First-principles data

HISS run on stannite Cu₂ZnSnSe₄ (remark: doubtful) finished: computed largest E_g near the Fermi energy = 1.019 eV; vs measured: Cu2ZnSnSe4 (tetragonal (kesterite or stannite), I-4): band gap 0.95 eV (300 K, spectroscopic ellipsometry)
BLYP+SOC run on CsNa₂H₃(010) in Immm, t_film = 9.5 Å finished: E_vac − E_VBM = 3.84 eV
r2SCAN meta-GGA run on Y₂TiPd₉ in P4/mmm, neutral vacancy on the Pd sublattice (V_Pd) (site 4 of 4), 24-atom host supercell finished: D(E) averaged from about 0.4 eV below to about 0.4 eV above E_F = 0.339 states/eV per atom
DFT (PBEsol) run on TiNb2Mn3 in P4/mmm, (110) surface, 8.5 Å film finished: computed bandgap energy = 0.00 eV
DFT-LDA run on CsNa₄LiBi₂ in P3m1 (remark: doubtful: it includes the strain energy of another functional's geometry) finished: mixing energy relative to CsNa₅Bi₂ and CsLi₅Bi₂ in the P3m1 structure = 28.16 meV per atom
r2SCAN meta-GGA run on C14 NbCo₂ in P6₃/mmc finished: D(E) averaged from about 0.4 eV below to about 0.4 eV above E_F = 1.141 states/eV per atom, spin polarisation of the electronic states near the Fermi level = -20.33 %, maximum local spin moment = 1.807 μ_B
HSE06 hybrid DFT run on Ta₃W₂Mo₂P₇ in P3m1, neutral interstitial B (Bᵢ), 42-atom host supercell finished: D(E) averaged from about 0.4 eV below to about 0.4 eV above E_F = 0.317 states/eV per atom
rVV10 run on PtCu3 in Pm-3m finished: D(E) averaged from about 0.4 eV below to about 0.4 eV above E_F = 0.452 states/eV per atom
HSE06 hybrid DFT run on NbIr in P4/mmm, Sc on the Nb site (Sc_Nb), 1 out of 16 finished: ΔE_sub = -0.36 eV
HSE03 run on Ti₆FeIn₂ in P6̄2m, neutral interstitial Ti (Tiᵢ), 27-atom host supercell finished: D(E) averaged from about 0.4 eV below to about 0.4 eV above E_F = 0.814 states/eV per atom
r2SCAN meta-GGA run on Sr₄FeSbO₈ in Cmmm, As on the O site (As_O) (next to 1 Fe), 1 out of 16 (remark: not the ground state) finished: ΔE_sub = 5.58 eV
MEAM (force field) run on CoPt₃ in Pm3̄m finished: cell volume per atom = 14.3 Å³/atom; vs measured: volume 14.06 Å³/atom (diffraction)
rVV10 run on W₂N₃ in P6₃/mmc, F on the N site (F_N) (6-fold site), F doping level: 16.7% finished: D(E) averaged from about 0.4 eV below to about 0.4 eV above E_F = 0.505 states/eV per atom
DFT (PBEsol) run on ZnO(100) in Pnma, t_film = 8.5 Å finished: E_vac − E_VBM = 5.97 eV; vs measured: ZnO (P63mc): ionisation energy 8 eV (approximate)
PET-OMat-S (machine-learned potential) run on chalcopyrite CdGeAs₂, Te on the As site (Te_As), 1 out of 16 finished: ΔE_sub = 0.09 eV
rVV10 run on Ti₃GaO₆ in R3 finished: D(E) averaged from about 0.4 eV below to about 0.4 eV above E_F = 0.545 states/eV per atom, spin polarisation of the electronic states near the Fermi level = 32.98 %, maximum local spin moment = 0.953 μ_B
optB88-vdW run on ordered In₀.₂Al₀.₈N in Imm2, neutral interstitial Al (Alᵢ), 50-atom host supercell finished: computed largest E_g near the Fermi energy = 1.743 eV, computed energy separation between the highest filled and lowest empty states = 0.000 eV; vs measured: In0.2Al0.8N (alloy, P63mc): band gap 4.44 eV (film, in the basal plane, 300 K, spectroscopic ellipsometry)
HISS run on LiNbO2 in P63/mmc, Na substituting for Nb, 1 in 8 (remark: doubtful: the step to a band edge, which was taken from another method's bands, may not hold here) finished: computed energy separation between the highest filled and lowest empty states = 0.125 eV
HSE06 hybrid DFT run on In₂AlSb₃ in Imm2 finished: cell volume per atom = 33.0 Å³/atom
HSE06 hybrid DFT run on Nowotny–Juza LiZnAs(110), t_film = 8.3 Å finished: avg. NN distance r_NN = 2.509 Å, film thickness measured between the outermost atomic centers = 6.601 Å, minimum interatomic distance = 2.452 Å
PET-OMat-S (machine-learned potential) run on La₃Cu₄Al₂In₂ in Fmm2 finished: bulk modulus B = 68 GPa
DFT (PBEsol) run on rock salt ZrN, Re on the Zr site (Re_Zr), 1 out of 16 finished: D(E) averaged from about 0.4 eV below to about 0.4 eV above E_F = 0.344 states/eV per atom
r2SCAN meta-GGA run on Sc4PdNi2Zn in R-3m, (10-10) surface, 3.9 Å film finished: avg. NN distance r_NN = 2.545 Å, film thickness measured between the outermost atomic centers = 3.175 Å, minimum interatomic distance = 2.326 Å
v2-sregTM run on MgLa₂O₄(110) in Cmce, t_film = 7.5 Å finished: computed bandgap energy = 3.18 eV
r2SCAN meta-GGA run on Ba₂SrRu₃O₉ in R3̄m finished: D_calc = 6.671 g/cm3, avg. NN distance r_NN = 2.156 Å, length of lattice vector a = 5.695 Å, lattice constant c = 21.52 Å, mean interatomic distance between barium and its 12 nearest neighbouring atoms = 2.907 Å, mean interatomic distance between strontium and its 12 nearest neighbouring atoms = 2.866 Å
DFT-LDA run on PtCu₅Ni in P1 (remark: doubtful: it includes the strain energy of another functional's geometry) finished: mixing energy relative to PtNi₆ and PtCu₆ in the R3̄ structure = 6.689 meV per atom
HSE06 hybrid DFT run on MgLa₂Y in C2/m, neutral vacancy on the La sublattice (V_La) (13-fold site), 32-atom host supercell finished: D(E) averaged from about 0.4 eV below to about 0.4 eV above E_F = 1.045 states/eV per atom
MACE-MPA-0 (machine-learned potential) run on Ba2NiO4 in I4/mmm, (001) surface, 6.4 Å film finished: specific surface energy = 0.42 J/m2
DFT (PBEsol) run on InNbO4 in P2/c, Lu substituting for Nb, 25% Lu finished: net spin magnetization integrated over the cell = 2 μ_B, maximum local spin moment = 0.296 μ_B
r2SCAN+D3(BJ)-ATM run on IrO2 in Pa-3, F substituting for O, 1 in 16 finished: ΔE_sub = -0.01 eV
optB88-vdW run on TiMo3Al12 in Cm (remark: doubtful: the average over energy may be far from the value at the Fermi level itself, and can even change the other way) finished: D(E) averaged from about 0.4 eV below to about 0.4 eV above E_F = 0.389 states/eV per atom
optB86b-vdW run on Ba₂RhNi₂ in R3̄m finished: computed bandgap energy = 0.00 eV